Relaxed structures from a DFT study of Pd on B's site in BN (F-43m)

They can include metastable forms and reference structures, such as a clean host or a free molecule. Learned potentials proposed many of the starting structures, and made any amorphous part.

A periodic cell (B63N64Pd, charge -2, net moment 1 μB), relaxed in HSE06 with forces of up to 0.39 eV/Å left:
128
Lattice="-7.2194 0 7.2194 0 7.2194 7.2194 -7.2194 7.2194 0" pbc="T T T"
N -2.707 2.706 2.707
N -4.513 4.512 2.707
N -6.317 6.317 2.721
N -8.121 8.12 2.721
B -3.61 3.609 3.612
B -5.418 5.418 3.613
B -7.219 7.218 3.609
B -9.021 9.019 3.612
N -4.514 2.705 4.514
N -6.314 4.511 4.515
N -2.706 4.513 4.514
N -8.122 6.316 4.517
N -4.511 6.315 4.515
N -9.928 8.123 4.516
N -6.316 8.122 4.517
N -8.125 9.926 4.515
B -5.42 3.604 5.424
B -7.219 5.411 5.415
B -3.602 5.421 5.424
B -9.028 7.218 5.415
B -5.411 7.22 5.415
B -10.836 9.017 5.424
B -7.219 9.027 5.415
B -9.018 10.833 5.424
N -6.322 2.711 6.322
N -8.122 4.516 6.316
N -4.511 4.513 6.317
N -9.924 6.316 6.317
N -6.317 6.317 6.318
N -2.706 6.322 6.323
N -11.732 8.115 6.323
N -8.122 8.121 6.318
N -4.514 8.121 6.317
N -9.927 9.925 6.317
N -6.317 9.922 6.316
N -8.117 11.726 6.322
B -7.221 3.603 7.222
B -9.027 5.411 7.22
B -5.411 5.412 7.222
B -10.839 7.217 7.222
B -7.219 7.219 7.221
B -3.6 7.22 7.222
B -9.027 9.026 7.223
B -5.411 9.026 7.22
B -10.829 10.828 7.229
B -7.217 10.835 7.223
B -12.622 9.04 7.262
B -9.036 12.617 7.262
N -8.119 2.716 8.118
N -9.926 4.513 8.123
N -6.316 4.516 8.122
N -11.727 6.32 8.118
N -8.121 6.318 8.12
N -4.514 6.316 8.122
N -9.925 8.121 8.122
N -6.317 8.12 8.12
N -2.712 8.117 8.118
N -8.122 9.922 8.122
N -4.512 9.924 8.123
N -11.703 9.955 8.126
N -9.955 11.701 8.126
N -6.319 11.721 8.118
N -13.361 8.306 8.335
N -8.297 13.351 8.336
B -9.02 3.607 9.018
B -10.833 5.42 9.018
B -7.22 5.412 9.027
B -12.62 7.249 9.049
B -9.027 7.219 9.027
B -5.411 7.218 9.027
B -10.825 9.026 9.033
B -7.219 9.026 9.027
B -3.605 9.018 9.018
B -12.632 10.833 9.033
B -9.026 10.824 9.033
B -5.419 10.83 9.018
B -10.832 12.631 9.033
B -9.038 14.408 9.049
B -14.412 9.043 9.05
B -7.246 12.614 9.05
N -8.125 4.513 9.924
N -9.927 6.315 9.924
N -6.316 6.315 9.92
N -8.123 8.122 9.92
N -4.512 8.123 9.923
N -9.928 9.927 9.924
N -6.314 9.925 9.924
N -11.73 11.73 9.924
N -11.698 8.121 9.96
N -13.537 9.961 9.961
N -8.12 11.695 9.961
N -9.96 13.536 9.96
B -9.018 5.421 10.832
B -10.831 7.228 10.829
B -7.219 7.219 10.833
B -12.629 9.029 10.835
B -9.03 9.031 10.823
B -5.421 9.016 10.832
B -14.431 10.827 10.829
B -10.829 10.829 10.829
B -7.227 10.83 10.829
B -12.627 12.626 10.823
B -9.029 12.628 10.834
B -10.827 14.43 10.829
N -8.118 6.321 11.719
N -9.966 8.124 11.69
N -6.32 8.117 11.719
N -11.731 9.926 11.728
N -8.123 9.968 11.688
N -13.535 11.689 11.688
N -9.927 11.731 11.728
N -11.692 13.533 11.69
B -9.043 7.266 12.607
B -10.834 9.032 12.629
B -7.263 9.048 12.606
B -12.626 10.823 12.629
B -9.032 10.834 12.628
B -14.395 12.609 12.606
B -10.824 12.625 12.629
B -12.615 14.392 12.607
N -8.34 8.35 13.309
N -13.318 13.308 13.309
N -9.966 9.966 13.532
N -11.692 11.691 13.533
Pd -7.219 7.218 14.42
B -9.037 9.041 14.398
B -10.829 10.828 14.427
B -12.621 12.616 14.398

A periodic cell (B63N64Pd, charge -3), relaxed in HSE06:
128
Lattice="-7.2194 0 7.2194 0 7.2194 7.2194 -7.2194 7.2194 0" pbc="T T T"
N -2.706 2.705 2.704
N -4.514 4.513 2.704
N -6.32 6.32 2.718
N -8.118 8.118 2.718
B -3.61 3.609 3.61
B -5.423 5.422 3.607
B -7.219 7.219 3.603
B -9.015 9.015 3.607
N -4.513 2.705 4.512
N -6.317 4.513 4.513
N -2.706 4.513 4.512
N -8.123 6.315 4.515
N -4.514 6.316 4.513
N -9.925 8.122 4.512
N -6.316 8.122 4.515
N -8.122 9.924 4.513
B -5.423 3.606 5.424
B -7.222 5.411 5.412
B -3.607 5.422 5.424
B -9.027 7.217 5.412
B -5.412 7.221 5.413
B -10.832 9.015 5.424
B -7.217 9.027 5.413
B -9.015 10.831 5.424
N -6.319 2.72 6.319
N -8.123 4.515 6.315
N -4.514 4.513 6.316
N -9.923 6.315 6.315
N -6.318 6.317 6.317
N -2.721 6.319 6.319
N -11.718 8.119 6.319
N -8.121 8.12 6.317
N -4.516 8.123 6.315
N -9.925 9.925 6.316
N -6.316 9.922 6.315
N -8.119 11.717 6.319
B -7.219 3.601 7.22
B -9.027 5.411 7.218
B -5.411 5.411 7.223
B -10.837 7.219 7.22
B -7.219 7.219 7.22
B -3.602 7.218 7.22
B -9.027 9.027 7.222
B -5.412 9.027 7.218
B -10.829 10.829 7.232
B -7.22 10.836 7.221
B -12.628 9.03 7.258
B -9.03 12.627 7.258
N -8.118 2.719 8.117
N -9.925 4.513 8.121
N -6.316 4.516 8.122
N -11.719 6.321 8.117
N -8.121 6.317 8.12
N -4.516 6.315 8.123
N -9.922 8.123 8.123
N -6.318 8.12 8.12
N -2.719 8.117 8.117
N -8.123 9.922 8.123
N -4.514 9.925 8.121
N -11.694 9.963 8.122
N -9.963 11.694 8.122
N -6.321 11.719 8.117
N -13.321 8.338 8.342
N -8.337 13.319 8.341
B -9.015 3.607 9.016
B -10.832 5.423 9.016
B -7.217 5.411 9.028
B -9.027 7.221 9.028
B -5.411 7.217 9.028
B -12.629 7.256 9.031
B -14.402 9.028 9.03
B -10.828 9.03 9.033
B -7.222 9.027 9.028
B -3.607 9.015 9.016
B -12.627 10.829 9.033
B -9.031 10.828 9.033
B -5.423 10.831 9.016
B -10.83 12.626 9.033
B -7.256 12.629 9.03
B -9.029 14.401 9.031
N -8.122 4.513 9.924
N -9.925 6.316 9.924
N -6.315 6.315 9.922
N -8.123 8.123 9.922
N -4.513 8.121 9.924
N -9.927 9.927 9.927
N -6.316 9.925 9.924
N -11.731 11.73 9.927
N -11.693 8.122 9.964
N -13.535 9.964 9.964
N -8.123 11.693 9.964
N -9.964 13.535 9.964
B -9.015 5.423 10.832
B -10.829 7.232 10.83
B -7.219 7.219 10.837
B -12.627 9.031 10.831
B -9.031 9.031 10.83
B -5.423 9.015 10.832
B -14.425 10.828 10.83
B -10.829 10.828 10.831
B -7.233 10.829 10.83
B -12.627 12.626 10.83
B -9.031 12.626 10.831
B -10.828 14.425 10.83
N -8.119 6.32 11.717
N -9.964 8.121 11.693
N -6.32 8.118 11.717
N -11.731 9.927 11.73
N -8.122 9.964 11.693
N -13.536 11.693 11.693
N -9.927 11.73 11.73
N -11.694 13.535 11.693
B -9.03 7.256 12.63
B -10.83 9.031 12.629
B -7.256 9.029 12.631
B -12.626 10.828 12.628
B -9.031 10.829 12.628
B -14.402 12.628 12.631
B -10.828 12.626 12.629
B -12.629 14.401 12.63
N -8.345 8.346 13.316
N -13.313 13.311 13.316
N -9.966 9.965 13.535
N -11.693 11.692 13.535
Pd -7.219 7.219 14.421
B -9.028 9.027 14.404
B -10.829 10.829 14.424
B -12.63 12.63 14.404

A periodic cell (B63N64Pd, charge +1), relaxed in HSE06 with forces of up to 0.37 eV/Å left:
128
Lattice="-7.2194 0 7.2194 0 7.2194 7.2194 -7.2194 7.2194 0" pbc="T T T"
B -1.825 0.032 1.822
B -3.616 1.827 1.821
B -5.402 3.612 1.82
B -7.198 5.399 1.823
N -2.703 2.728 2.716
N -4.502 4.526 2.716
N -6.309 6.333 2.7
N -8.116 8.14 2.7
B -3.592 0.018 3.602
B -5.408 1.821 3.63
B -1.801 1.825 3.614
B -7.212 3.637 3.602
B -3.603 3.627 3.619
B -9.014 5.434 3.606
B -5.404 5.429 3.614
B -7.213 7.237 3.607
N -4.507 2.722 4.522
N -6.311 4.533 4.51
N -2.698 4.531 4.522
N -8.114 6.335 4.505
N -4.508 6.336 4.51
N -9.917 8.137 4.51
N -6.311 8.137 4.505
N -8.114 9.94 4.51
B -3.596 1.82 5.415
B -7.265 1.909 5.389
B -5.409 3.636 5.414
B -1.796 3.618 5.414
B -9.034 3.653 5.409
B -10.796 5.415 5.41
B -7.213 5.437 5.414
B -3.61 5.434 5.414
B -12.547 7.184 5.389
B -9.013 7.236 5.414
B -5.412 7.237 5.414
B -7.212 9.036 5.414
N -6.323 2.738 6.319
N -8.119 4.537 6.315
N -4.508 4.533 6.315
N -9.914 6.33 6.315
N -6.312 6.336 6.316
N -2.708 6.349 6.32
N -11.717 8.124 6.321
N -8.113 8.136 6.316
N -4.511 8.142 6.315
N -9.917 9.94 6.315
N -6.306 9.936 6.315
N -8.101 11.736 6.32
B -9.112 1.922 7.224
B -5.38 1.855 7.211
B -10.822 3.626 7.227
B -7.223 3.645 7.227
B -3.603 3.627 7.208
B -12.531 5.331 7.224
B -9.016 5.435 7.227
B -5.412 5.438 7.221
B -1.826 5.399 7.211
B -10.808 7.226 7.227
B -7.212 7.236 7.223
B -3.617 7.247 7.227
B -9.013 9.035 7.22
B -5.409 9.038 7.227
B -7.202 10.828 7.227
N -8.129 2.749 8.127
N -9.917 4.534 8.131
N -6.313 4.537 8.123
N -11.706 6.321 8.125
N -8.113 6.336 8.126
N -4.51 6.338 8.123
N -9.914 8.135 8.123
N -6.311 8.137 8.126
N -2.719 8.152 8.126
N -8.112 9.936 8.123
N -4.508 9.939 8.132
N -11.713 9.957 8.117
N -9.932 11.736 8.117
N -6.296 11.725 8.126
N -13.434 8.245 8.22
N -8.211 13.447 8.221
B -7.227 1.854 9.042
B -9.023 3.642 9.04
B -5.41 3.636 9.019
B -10.809 5.426 9.04
B -7.215 5.438 9.033
B -3.611 5.434 9.019
B -12.6 7.222 9.041
B -9.012 7.234 9.032
B -5.412 7.239 9.032
B -10.815 9.04 9.019
B -7.21 9.035 9.032
B -9.015 10.837 9.019
N -8.115 4.538 9.94
N -9.912 6.335 9.939
N -6.311 6.335 9.936
N -11.718 8.139 9.923
N -8.114 8.138 9.936
N -4.512 8.138 9.94
N -9.922 9.946 9.913
N -6.31 9.935 9.94
N -13.53 9.951 9.924
N -11.722 11.746 9.913
N -8.114 11.74 9.925
N -9.926 13.553 9.924
B -7.213 3.616 10.821
B -9.017 5.432 10.849
B -5.398 5.421 10.811
B -10.833 7.235 10.821
B -7.212 7.237 10.846
B -12.63 9.039 10.825
B -9.027 9.053 10.811
B -10.822 10.846 10.818
N -9.959 8.156 11.696
N -11.728 9.939 11.714
N -8.13 9.986 11.694
N -13.514 11.706 11.694
N -9.915 11.753 11.714
N -11.685 13.536 11.697
N -8.097 6.351 11.772
N -6.328 8.122 11.772
B -9.098 7.289 12.609
B -10.847 9.058 12.629
B -12.61 10.819 12.628
B -14.38 12.564 12.608
N -8.384 8.42 13.415
N -13.259 13.271 13.414
N -9.977 10.002 13.531
N -11.667 11.69 13.531
Pd -7.216 7.24 14.189

A periodic cell (B63N64Pd, charge +3), relaxed in DD-RSH-CAM with forces of up to 0.11 eV/Å left:
128
Lattice="-7.2194 0 7.2194 0 7.2194 7.2194 -7.2194 7.2194 0" pbc="T T T"
B -1.868 1.864 0.013
B -3.612 3.609 0.01
B -5.356 5.354 0.013
Pd -7.222 7.219 0.045
B -3.623 1.815 1.814
B -5.407 3.599 1.813
B -1.817 3.62 1.813
B -3.601 5.403 1.814
B -1.876 0.018 1.865
B -0.017 1.873 1.866
B -7.207 5.346 1.867
B -5.349 7.201 1.865
N -2.71 2.708 2.704
N -4.514 4.511 2.704
N -6.323 6.32 2.703
N -8.12 8.118 2.703
B -3.615 0.018 3.613
B -5.407 1.815 3.597
B -1.818 1.816 3.618
B -7.206 3.606 3.613
B -3.612 3.61 3.608
B -0.019 3.613 3.613
B -9.029 5.411 3.633
B -5.406 5.403 3.619
B -1.817 5.404 3.598
B -7.222 7.219 3.625
B -3.609 7.201 3.613
B -5.415 9.027 3.633
N -4.513 2.709 4.506
N -6.316 4.512 4.509
N -2.711 4.51 4.507
N -8.123 6.317 4.511
N -4.515 6.314 4.509
N -9.928 8.125 4.51
N -6.32 8.121 4.511
N -8.127 9.926 4.51
B -5.362 0.026 5.354
B -3.601 1.816 5.402
B -7.199 1.859 5.354
B -9.028 3.626 5.418
B -5.406 3.62 5.402
B -1.817 3.599 5.402
B -10.815 5.413 5.418
B -7.218 5.418 5.418
B -3.623 5.404 5.402
B -0.025 5.36 5.354
B -9.023 7.222 5.418
B -5.421 7.216 5.418
B -1.862 7.193 5.354
B -7.226 9.02 5.419
B -3.629 9.026 5.418
B -5.415 10.813 5.418
N -6.319 2.71 6.314
N -8.122 4.513 6.316
N -4.515 4.512 6.311
N -9.928 6.319 6.316
N -6.319 6.316 6.315
N -2.714 6.316 6.314
N -11.73 8.123 6.313
N -8.126 8.122 6.315
N -4.517 8.12 6.316
N -9.929 9.926 6.31
N -6.321 9.925 6.316
N -8.124 11.729 6.314
B -5.355 1.866 7.188
B -7.221 3.627 7.219
B -3.612 3.61 7.194
B -9.023 5.418 7.222
B -5.421 5.418 7.216
B -1.87 5.353 7.188
B -10.815 7.221 7.219
B -7.222 7.219 7.22
B -3.631 7.218 7.219
B -9.023 9.021 7.217
B -5.421 9.02 7.223
B -7.223 10.812 7.219
N -8.121 2.708 8.117
N -9.928 4.512 8.121
N -6.319 4.513 8.12
N -11.732 6.319 8.117
N -8.125 6.317 8.119
N -4.516 6.316 8.12
N -9.928 8.122 8.12
N -6.32 8.122 8.12
N -2.712 8.119 8.117
N -11.711 9.949 8.136
N -8.124 9.925 8.12
N -4.515 9.926 8.121
N -9.952 11.708 8.136
N -6.323 11.731 8.117
N -13.359 8.298 8.281
N -8.305 13.359 8.282
B -5.417 3.632 9.03
B -7.226 5.419 9.02
B -3.636 5.414 9.03
B -9.022 7.216 9.021
B -5.421 7.223 9.021
B -10.808 9.025 9.03
B -7.218 9.02 9.021
B -9.027 10.806 9.03
N -8.127 4.512 9.923
N -9.929 6.314 9.924
N -6.32 6.317 9.923
N -11.709 8.131 9.949
N -8.123 8.121 9.924
N -4.514 8.124 9.924
N -9.927 9.925 9.929
N -6.317 9.927 9.925
N -13.53 9.951 9.95
N -11.737 11.733 9.929
N -8.133 11.707 9.95
N -9.954 13.526 9.949
B -5.418 5.415 10.814
B -7.222 7.219 10.811
B -9.026 9.024 10.814
B -10.831 10.829 10.833
N -8.125 6.316 11.724
N -9.944 8.13 11.715
N -6.319 8.123 11.724
N -11.734 9.928 11.734
N -8.131 9.942 11.715
N -13.532 11.716 11.715
N -9.93 11.73 11.734
N -11.718 13.528 11.715
N -8.267 8.261 13.381
N -13.396 13.398 13.382
N -9.946 9.943 13.533
N -11.717 11.715 13.533

A periodic cell (B63N64Pd, charge +2, net moment 1 μB), relaxed in DD-RSH-CAM with forces of up to 0.14 eV/Å left:
128
Lattice="-7.2194 0 7.2194 0 7.2194 7.2194 -7.2194 7.2194 0" pbc="T T T"
B -1.878 1.878 0.005
B -3.61 3.609 0.007
B -5.341 5.341 0.005
B -3.622 1.813 1.817
B -5.406 3.597 1.817
B -1.813 3.621 1.817
B -3.597 5.405 1.818
B -1.858 0.016 1.853
B -0.014 1.858 1.853
B -7.205 5.36 1.853
B -5.361 7.202 1.853
N -2.709 2.708 2.71
N -4.51 4.51 2.71
N -6.318 6.317 2.705
N -8.121 8.121 2.705
B -3.607 0.008 3.609
B -5.41 1.81 3.611
B -1.813 1.813 3.62
B -7.212 3.612 3.609
B -3.609 3.609 3.614
B -0.007 3.607 3.609
B -9.025 5.413 3.622
B -5.406 5.406 3.619
B -1.81 5.409 3.611
B -7.219 7.219 3.62
B -3.612 7.21 3.609
B -5.413 9.025 3.622
N -4.512 2.707 4.514
N -6.317 4.513 4.511
N -2.707 4.511 4.514
N -8.121 6.317 4.51
N -4.513 6.316 4.511
N -9.925 8.121 4.511
N -6.317 8.121 4.51
N -8.122 9.925 4.511
B -3.6 1.811 5.408
B -7.228 1.869 5.366
B -9.032 3.628 5.413
B -5.409 3.618 5.408
B -1.811 3.6 5.408
B -10.81 5.406 5.413
B -7.218 5.418 5.418
B -3.619 5.408 5.408
B -12.57 7.212 5.367
B -9.02 7.22 5.418
B -5.418 7.218 5.418
B -1.868 7.226 5.367
B -7.221 9.02 5.418
B -3.629 9.032 5.413
B -5.406 10.809 5.413
B -7.21 12.569 5.366
N -6.322 2.711 6.318
N -8.123 4.514 6.316
N -4.513 4.513 6.315
N -9.924 6.315 6.316
N -6.317 6.317 6.317
N -2.712 6.321 6.318
N -11.726 8.116 6.318
N -8.121 8.121 6.316
N -4.515 8.122 6.316
N -9.925 9.925 6.315
N -6.315 9.923 6.316
N -8.117 11.726 6.318
B -5.364 1.855 7.201
B -7.223 3.625 7.223
B -3.61 3.609 7.205
B -9.021 5.417 7.225
B -5.419 5.418 7.22
B -1.856 5.363 7.202
B -10.813 7.215 7.223
B -7.219 7.219 7.222
B -3.625 7.223 7.223
B -9.02 9.019 7.22
B -5.417 9.02 7.225
B -7.215 10.812 7.223
N -8.126 2.716 8.121
N -9.925 4.513 8.125
N -6.318 4.514 8.122
N -11.722 6.311 8.122
N -8.121 6.317 8.123
N -4.514 6.317 8.122
N -9.924 8.12 8.122
N -6.317 8.121 8.123
N -2.717 8.126 8.122
N -11.713 9.944 8.128
N -8.121 9.924 8.122
N -4.513 9.925 8.125
N -9.945 11.713 8.128
N -6.312 11.721 8.121
N -13.389 8.268 8.267
N -8.269 13.389 8.267
B -5.414 3.626 9.027
B -7.222 5.419 9.026
B -3.626 5.414 9.027
B -9.02 7.216 9.026
B -5.419 7.221 9.026
B -10.813 9.024 9.027
B -7.217 9.019 9.026
B -9.024 10.812 9.027
N -8.122 4.515 9.931
N -9.923 6.316 9.931
N -6.317 6.317 9.929
N -11.714 8.125 9.94
N -8.122 8.121 9.929
N -4.515 8.122 9.931
N -13.533 9.943 9.94
N -9.927 9.927 9.922
N -6.316 9.923 9.931
N -11.731 11.73 9.922
N -8.125 11.714 9.94
N -9.944 13.531 9.94
B -5.409 5.409 10.813
B -7.219 7.219 10.825
B -9.029 9.029 10.813
B -10.829 10.828 10.828
N -8.115 6.323 11.744
N -9.953 8.131 11.706
N -6.324 8.115 11.744
N -11.733 9.924 11.726
N -8.131 9.953 11.706
N -13.527 11.704 11.706
N -9.925 11.732 11.726
N -11.705 13.526 11.706
N -8.328 8.329 13.385
N -13.33 13.328 13.385
N -9.96 9.96 13.534
N -11.698 11.697 13.534
Pd -7.219 7.219 14.379

A periodic cell (B63N64Pd, charge +1, net moment 2 μB), relaxed in DD-RSH-CAM with forces of up to 0.21 eV/Å left:
128
Lattice="-7.2194 0 7.2194 0 7.2194 7.2194 -7.2194 7.2194 0" pbc="T T T"
B -3.606 1.827 1.807
B -5.403 3.622 1.807
B -1.843 0.019 1.859
B -7.211 5.383 1.859
N -2.701 2.726 2.707
N -4.504 4.528 2.707
N -6.309 6.333 2.717
N -8.116 8.14 2.718
B -3.602 0.022 3.608
B -5.404 1.825 3.604
B -1.804 1.829 3.62
B -7.208 3.628 3.607
B -3.603 3.627 3.611
B -9.02 5.429 3.622
B -5.401 5.425 3.62
B -7.213 7.236 3.623
N -4.506 2.724 4.511
N -6.308 4.528 4.513
N -2.699 4.53 4.511
N -8.116 6.333 4.514
N -4.503 6.332 4.513
N -9.922 8.141 4.513
N -6.31 8.139 4.513
N -8.117 9.946 4.513
B -3.602 1.825 5.412
B -7.23 1.873 5.356
B -9.023 3.641 5.408
B -5.404 3.629 5.413
B -1.801 3.624 5.412
B -10.809 5.426 5.409
B -7.211 5.432 5.417
B -3.603 5.429 5.412
B -9.018 7.238 5.418
B -5.407 7.235 5.417
B -7.214 9.041 5.418
N -6.317 2.723 6.317
N -8.116 4.531 6.314
N -4.504 4.53 6.315
N -9.919 6.333 6.314
N -6.309 6.334 6.316
N -2.695 6.341 6.318
N -11.73 8.131 6.318
N -8.115 8.139 6.316
N -4.505 8.139 6.314
N -9.921 9.944 6.314
N -6.309 9.943 6.314
N -8.108 11.751 6.317
Pd -7.215 0.017 7.205
B -9.068 1.876 7.198
B -5.374 1.859 7.221
B -10.822 3.627 7.217
B -7.215 3.634 7.22
B -3.603 3.626 7.212
B -12.577 5.378 7.198
B -9.017 5.433 7.221
B -5.409 5.434 7.218
B -1.831 5.395 7.223
B -10.818 7.234 7.22
B -7.212 7.237 7.22
B -3.606 7.24 7.22
B -9.016 9.039 7.218
B -5.408 9.041 7.221
B -7.21 10.839 7.22
N -8.115 2.727 8.116
N -9.921 4.53 8.12
N -6.31 4.53 8.119
N -11.725 6.335 8.115
N -8.115 6.334 8.119
N -4.504 6.334 8.118
N -9.92 8.138 8.119
N -6.309 8.139 8.119
N -2.699 8.139 8.116
N -8.115 9.943 8.119
N -4.505 9.943 8.121
N -11.708 9.962 8.128
N -9.937 11.73 8.128
N -6.31 11.746 8.117
N -13.388 8.287 8.306
N -8.258 13.403 8.31
B -9.022 3.632 9.026
B -5.409 3.641 9.028
B -10.819 5.427 9.026
B -7.215 5.433 9.022
B -3.615 5.432 9.028
B -9.016 7.234 9.022
B -5.408 7.239 9.021
B -10.81 9.041 9.028
B -7.21 9.04 9.021
B -9.017 10.833 9.028
B -7.215 1.869 9.077
B -12.582 7.233 9.077
N -8.117 4.529 9.923
N -9.92 6.332 9.923
N -6.309 6.334 9.92
N -11.702 8.141 9.947
N -8.115 8.14 9.92
N -4.505 8.141 9.922
N -9.921 9.944 9.92
N -6.307 9.943 9.923
N -13.528 9.967 9.948
N -11.724 11.748 9.92
N -8.116 11.724 9.949
N -9.943 13.552 9.949
B -7.216 3.625 10.826
B -9.02 5.429 10.823
B -5.403 5.426 10.811
B -10.824 7.232 10.826
B -7.212 7.236 10.818
B -12.625 9.044 10.842
B -9.022 9.047 10.811
B -10.822 10.846 10.826
N -8.112 6.337 11.724
N -9.95 8.145 11.696
N -6.313 8.137 11.722
N -11.725 9.943 11.726
N -8.119 9.976 11.694
N -13.524 11.717 11.695
N -9.919 11.749 11.726
N -11.695 13.547 11.696
B -7.194 5.381 12.576
B -5.36 7.22 12.575
B -9.065 7.254 12.577
B -10.836 9.047 12.628
B -12.621 10.831 12.628
N -8.305 8.338 13.338
N -13.337 13.355 13.337
N -9.95 9.975 13.53
N -11.694 11.718 13.529

A periodic cell (B63N64Pd, net moment 3 μB), relaxed in DD-RSH-CAM:
128
Lattice="-7.2194 0 7.2194 0 7.2194 7.2194 -7.2194 7.2194 0" pbc="T T T"
Pd -7.218 7.219 0.008
B -3.611 1.805 1.807
B -5.413 3.607 1.807
B -3.606 5.414 1.807
N -2.706 2.707 2.706
N -4.511 4.513 2.706
N -6.319 6.32 2.71
N -8.117 8.119 2.71
B -5.413 1.805 3.609
B -7.222 3.609 3.612
B -3.608 3.61 3.611
B -9.029 5.409 3.623
B -5.413 5.414 3.614
B -10.828 7.216 3.612
B -7.218 7.22 3.614
B -9.024 9.025 3.614
B -5.408 9.03 3.623
N -4.511 2.707 4.511
N -6.315 4.513 4.512
N -2.706 4.512 4.511
N -8.122 6.316 4.513
N -4.511 6.317 4.512
N -9.925 8.122 4.512
N -6.315 8.123 4.513
N -8.121 9.926 4.512
B -9.029 3.62 5.411
B -5.413 3.612 5.415
B -10.817 5.409 5.411
B -7.218 5.415 5.417
B -3.611 5.414 5.415
B -9.023 7.22 5.417
B -5.414 7.219 5.417
B -10.825 9.025 5.415
B -7.219 9.024 5.417
B -3.619 9.03 5.411
B -9.024 10.826 5.415
B -5.408 10.818 5.411
N -6.319 2.711 6.319
N -8.122 4.514 6.315
N -4.512 4.513 6.316
N -9.924 6.316 6.316
N -6.316 6.317 6.317
N -2.71 6.32 6.319
N -11.727 8.119 6.319
N -8.12 8.121 6.317
N -4.513 8.123 6.315
N -9.925 9.926 6.316
N -6.315 9.925 6.316
N -8.118 11.728 6.319
B -7.218 3.613 7.221
B -9.023 5.415 7.222
B -5.414 5.415 7.22
B -10.825 7.22 7.221
B -7.218 7.219 7.221
B -3.612 7.219 7.221
B -9.023 9.024 7.22
B -5.414 9.024 7.222
B -12.59 9.067 7.242
B -10.828 10.829 7.223
B -7.219 10.826 7.221
B -9.066 12.591 7.242
N -8.117 2.711 8.118
N -9.925 4.513 8.122
N -6.314 4.514 8.123
N -11.727 6.32 8.118
N -8.12 6.317 8.121
N -4.513 6.316 8.123
N -9.924 8.123 8.123
N -6.316 8.121 8.121
N -2.71 8.119 8.118
N -8.122 9.925 8.123
N -4.511 9.926 8.122
N -11.7 9.957 8.125
N -9.956 11.701 8.125
N -6.319 11.728 8.118
N -13.344 8.313 8.312
N -8.312 13.345 8.312
B -9.023 3.612 9.026
B -7.219 5.415 9.025
B -9.023 7.219 9.025
B -5.414 7.22 9.025
B -10.816 9.03 9.032
B -7.218 9.024 9.025
B -12.627 10.841 9.032
B -9.028 10.817 9.032
B -10.84 12.628 9.032
B -12.589 7.242 9.069
B -14.414 9.069 9.069
B -7.242 12.59 9.069
B -9.067 14.416 9.069
N -8.121 4.513 9.926
N -9.925 6.317 9.926
N -6.315 6.316 9.924
N -8.122 8.123 9.924
N -4.512 8.122 9.926
N -9.925 9.927 9.927
N -6.315 9.926 9.926
N -11.73 11.731 9.927
N -11.7 8.124 9.957
N -13.533 9.958 9.957
N -8.123 11.701 9.957
N -9.956 13.534 9.957
B -9.023 5.414 10.828
B -10.828 7.223 10.831
B -7.218 7.219 10.827
B -9.028 9.03 10.82
B -14.434 10.829 10.831
B -10.828 10.829 10.832
B -12.627 12.628 10.82
N -8.118 6.319 11.727
N -9.955 8.124 11.702
N -6.319 8.119 11.727
N -11.73 9.927 11.732
N -8.123 9.956 11.702
N -13.533 11.702 11.702
N -9.926 11.731 11.732
N -11.701 13.534 11.702
B -9.065 7.243 12.593
B -7.243 9.066 12.593
B -14.413 12.592 12.593
B -12.591 14.415 12.593
N -8.306 8.307 13.349
N -13.349 13.35 13.349
N -9.955 9.956 13.535
N -11.701 11.702 13.535
B -9.066 9.067 14.414
B -10.828 10.829 14.436
B -12.59 12.591 14.414
